| compound | space group | case | measured | theory | remark | ΔH_f [eV atom⁻¹] |
|---|---|---|---|---|---|---|
| Ru₂Ti₂CN | Pm | - | - | PBEsol | doubtful: it relaxed to a cell whose proportions differ from the given one's by over 8% | -0.6 |
| BaAl₂AgSi | I4mm | - | - | r²SCAN+SOC | - | -0.3 |
| Sc₂AlN₃ | P2/m | - | - | r2SCAN | - | -1.8 |
| LuZr₃N₄ | Pm3̄m | - | - | WC | - | -1.9 |
| ZrPtS₂Se₂ | P3m1 | - | - | LDA | - | -1.0 |
| SrCuSbF | P4/nmm | - | - | PBEsol | - | -1.7 |
| BaPt | P63/mmc | - | - | optB86b-vdW | doubtful: it includes the strain energy of another functional's geometry | -0.8 |
| RbKCsTiOF₅ | Imm2 | - | - | r2SCAN | - | -3.2 |
| BeMg₃Te₄ | P4̄3m | - | - | PBEsol | - | -0.7 |
| KAlTe₂ | C2/c | - | - | mBEEF | - | -1.0 |
| Ti2NbIr9 | P-3m1 | - | - | r2SCAN | - | -0.8 |
| CdGa₂O₄ | Imma | - | CdGa2O4 (Fd-3m): formation enthalpy -1356 kJ/mol (298 K, Kubaschewski's thermochemical tables) | PBEsol+D3(BJ) | doubtful: it includes the strain energy of another functional's geometry | -1.8 |
| Na₂ThPbSeS₃ | Pm | - | - | PBEsol | - | -1.3 |
| MgZrGa₂ | P4/mmm | - | - | HSE06 | doubtful: it includes the strain energy of another functional's geometry | -0.5 |
| HfVB₄ | Pmmm | m/n superlattice, m = 1, n = 1 | - | r2SCAN | - | -0.8 |
| Ti₂Ni₂Si | Immm | - | - | r2SCAN | - | -0.6 |